DFT results

MgMoO4 [Cmcm] was studied in r2SCAN+rVV10, where its V/N equals 13 Å³/atom. Experiment gives MgMoO4 (C2/m) a volume of 13.23 Å³/atom (293 K, diffraction).
Within DFT-PBEsol, MgZrIr2 [Fm-3m] is found to have a square-wire resistivity ρ (w = 8 nm, T = 300 K, SOC included) of 96.7 μΩ cm.
Within G0W0 from r2SCAN, defect chalcopyrite CdGa2Te4 (start: r²SCAN) is found to have a smallest direct quasiparticle gap from G0W0 on top of r2SCAN of 2.27 eV and a lowest direct bandgap relative to the fundamental bandgap (one-shot GW from r2SCAN) of 0.00 eV.
YPd3B [Pm-3m] was studied in DFT-r2SCAN, where its V/N equals 16 Å³/atom.
Within DFT-r2SCAN, YWN3 [R3c] is found to have a V/N of 12 Å³/atom.
Hg3SnF6 [P-1] was studied in r2SCAN+rVV10 with independent particles and HSE06's gap, at 589 nm, where its birefringence at 589 nm (if below the direct band gap) equals 1.219 and its refractive index at 589 nm (for photon energies below the direct gap) equals 2.37.
Within DFT-r2SCAN, SrCaNF [R3m] is found to have an electronic dielectric constant of 4.15, a lowest zone-center optical phonon frequency of 130 1/cm, a highest zone-centre vibrational frequency including the LO shift of 519 1/cm and an average frequency ω_avg of the polar lattice vibrations of 161 1/cm.
MgSbS2Br [C2/m] was studied in DFT-r2SCAN, where its conduction-band density of states effective mass equals 1.30 m_0, its smallest principal value of the conduction-band effective mass tensor equals 0.21 m_0, its largest principal value of the conduction-band effective mass tensor equals 5.36 m_0, its interband spacing to the next-higher band at the electron band edge equals 0.88 eV, its valence-band DOS effective mass equals 3.01 m_0 and its effective hole mass m_h* along the direction of smallest mass equals 1.76 m_0.
SbSeI [Pnma] was studied in DFT-HSE06, where its calculated minimum direct band gap equals 2.07 eV.
Within DFT-r2SCAN, GaAlO3 [R-3] is found to have an effective mass of electrons of 0.35 m_0.
Within optB86b-vdW, K2InBrCl2 [Immm] is found to have a density ρ of 2.92 g cm⁻³ and a formation energy with respect to competing phases of 32 meV/atom.
SrCaPt [Pnma] (wavelength: 633, thickness: 10) was studied in DFT-PBEsol, where its minimum ħω_p over polarizations equals 2.37 eV, its median-to-maximum ratio of the plasma frequencies along the three principal axes equals 0.99, its reflectance R at λ = 633 nm equals 63 %, its plasmonic FOM (−Re ε/Im ε) at 633 nm equals 0.65, its L* equals 80 and its a* value equals -5.
Within DFT-HSE06, elpasolite-type Cs2AgInF6 is found to have a V/N of 19 Å³/atom.
Within DFT-r2SCAN, CsAsO3 [Pma2] is found to have an electronic dielectric constant of 2.60, a lowest zone-center optical phonon frequency of -54 1/cm and a highest zone-centre vibrational frequency including the LO shift of 990 1/cm.
Li2PdGe [F-43m] was studied in r2SCAN, for the best-conducting or the mean polarisation (remark: above a zero of ε1 at 2.91 eV that is too damped to count), where its energy of the lowest-lying plasmon mode for the most conducting or the mean polarization equals 14.27 eV.
Cs4HgTe2 [P3m1] was studied in r2SCAN+rVV10, where its formation energy from the elements equals -1.0 eV per atom.